Calculated properties

Task: estimate the DFT (PBEsol) result for rhombohedral SrHfC<sub>3</sub>N<sub>6</sub> in R3, rhombohedral.
Answer: lattice constant a 6.474 Å and lattice constant c 14.49 Å

Experiment gives Al2O3 (phase not stated) an electron affinity of 1.35 eV.
Task: estimate the HSE06@PBE result for the (001) theta-Al<sub>2</sub>O<sub>3</sub> surface (11.0 Å film).
Answer: electron affinity 3.40 eV

Task: estimate the DFT-LDA result for cubic Ti<sub>6</sub>IrAu in Pm-3, cubic.
Answer: density of states within about 0.4 eV of the Fermi level 1.182 states/eV per atom

Task: estimate the PBE+D3(BJ) result for HfTiS2Se2 in P2/m.
Answer: bulk modulus 39 GPa

Task: estimate the DFT (PBEsol) result for the (11-20) rhombohedral KTiPBr surface in R3m, rhombohedral (5.7 Å film) (remark: doubtful: the cells may differ in a second way, such as a distortion that only some of them made, so their differences needn't come from the stated change).
Answer: electron affinity 3.09 eV

Q: What does DFT (PBEsol) give for the (001) ullmannite-type PdSbSe surface (6.3 Å film)?
A: The electron affinity is 4.74 eV.

Q: What does DFT-LDA give for Ge<sub>Sn</sub> (q = 0) (next to 3 S and 3 Se) in a sheet of Sn<sub>2</sub>GeS<sub>2</sub>Se<sub>4</sub> (27-atom cell) (remark: doubtful)?
A: The ionization energy is 5.95 eV.

Task: estimate the DFT (PBEsol) result for Ti2NbCN2 in P-3m1.
Answer: density of states within about 0.2 eV of the Fermi level 0.373 states/eV per atom

Measurements on InSe (layered, R3m) find an electron affinity of 4.45 eV (few layers).
Q: What does DFT-LDA give for a sheet of γ-InSe in R3m (3 layers) (remark: doubtful)?
A: The electron affinity is 4.85 eV.

Task: estimate the DFT (PBE) result for the (11-20) surface of Sc2CO in P-6m2 (5.7 Å film) (remark: doubtful: it includes the strain energy of another functional's geometry).
Answer: surface energy 1.21 J/m2

Q: What does PW91 give for the (110) surface of rock-salt MnO in Fm-3m (9.4 Å film) (remark: not the ground state; doubtful: it includes the strain energy of another functional's geometry)?
A: The surface energy is 1.08 J/m2.

Q: What does DFT (PBEsol) give for the (11-20) rhombohedral ordered Sn<sub>0.25</sub>Si<sub>0.25</sub>Ge<sub>0.5</sub> surface in R3m, rhombohedral (6.2 Å film, hydrogen-capped)?
A: The ionization energy is 4.68 eV.